DFT results

When cubic RePd12 [Im-3] is calculated with PET-OMat-S (machine-learned potential), the longitudinal speed of sound in a polycrystal is 4.349 km/s, the transverse speed of sound in a polycrystal is 2.007 km/s and the elastic Debye temperature is 268.2 K.
When rhombohedral Sc2Al3BN6 [R3] is calculated with HSE, the theoretical smallest direct gap is 4.675 eV and the hole mass (harmonic mean over directions) is 2.646 m_e.
We ran r2SCAN+D3(BJ) on 1T-hafnium ditelluride and found that its lattice constant a is 3.967 Å, its lattice constant c is 6.758 Å, its density is 7.819 g/cm³, its mean distance to the nearest neighbour is 2.878 Å, its shortest distance from Te to its first shell of neighbours is 2.878 Å and its longest distance from Te to its first shell of neighbours is 2.878 Å. Experimentally, it has a = 3.951, c = 6.659 Å (CdI2 type).
We ran GGA-PBEsol on orthorhombic NbHfB2 [Amm2] (on the lattice of NbMoB2) and found that its density of states within about 0.2 eV of the Fermi level is 0.362 states/eV per atom and its mean Fermi velocity is 5.036 10⁵ m/s.
We ran GGA-PBEsol on tetragonal Cs2MoBr5I [I4mm] (-1.5% biaxial strain in the (001) plane) and found that its density of states within about 0.2 eV of the Fermi level is 0.638 states/eV per atom, its spin polarisation near the Fermi level is 100 %, its largest spin moment on one atom is 1.642 μB, its energy relative to the unstrained cell is 0.827 meV/atom and its mean in-plane stress, positive in tension is -0.254 GPa.
We ran OFR2 on tetragonal CoAu5 [P4/mmm] and found that its density of states within about 0.2 eV of the Fermi level is 0.402 states/eV per atom, its spin polarisation near the Fermi level is -37.93 % and its largest spin moment on one atom is 1.895 μB.
We ran OFR2 on CsOsF6 [R-3m] (+0.5% uniaxial strain along [1-100]) (remark: doubtful) and found that its mean electron effective mass is 5.80 electron masses.
When rhombohedral Ni4Sn [R-3m] is calculated with r²SCAN, the formation energy is 0.42 eV per atom.
When monoclinic Co3PtNi2 [P2/m] (+2.25% uniaxial strain along [010]) is calculated with PBEsol+DMFT, the largest lasting moment of a d shell in the paramagnet is 1.160 μB, the largest instantaneous moment of a d shell is 1.732 μB and the mass enhancement of the quasiparticles is 2.571.
When tetragonal BaAg2AlSe4 [I-42m] (on the lattice of BaAg2InSe4) is calculated with GGA-PBEsol, the density of states within about 0.2 eV of the Fermi level is 0.377 states/eV per atom.
When triclinic C9H5N [P-1] (-0.75% biaxial strain in the (001) plane) is calculated with r2SCANh, the theoretical band gap is 3.61 eV.
When trigonal BaMoWO6 [P-31c] is calculated with r²SCAN, the formation energy is -2.50 eV per atom.
When HfGeO4 [C2/m] is calculated with GGA-PBEsol (remark: doubtful: two programs disagree under PBEsol), the formation energy is -2.63 eV per atom.
We ran GFN1-xTB (tight binding) on monoclinic tungsten sulfoselenide [C2/m] (C2/m order with 55% unlike pairs) (remark: doubtful: it relaxed to a cell whose proportions differ from the given one's by over 8%) and found that its theoretical band gap is 1.53 eV. Experimentally, WSeS (P3m1) has an optical gap of 1.89 eV (film, 1 layer, 4 K, reflectance contrast and photoluminescence).
When tetragonal Co3Pt [I4/mmm] (-3% uniaxial strain along [001]) is calculated with r²SCAN, the net magnetic moment is 1.52 μB per atom.
When rhombohedral Hg2Zn2SSe3 [R3m] is calculated with MS-PBEl (remark: doubtful: it includes the strain energy of another functional's geometry), the formation energy is -0.37 eV per atom.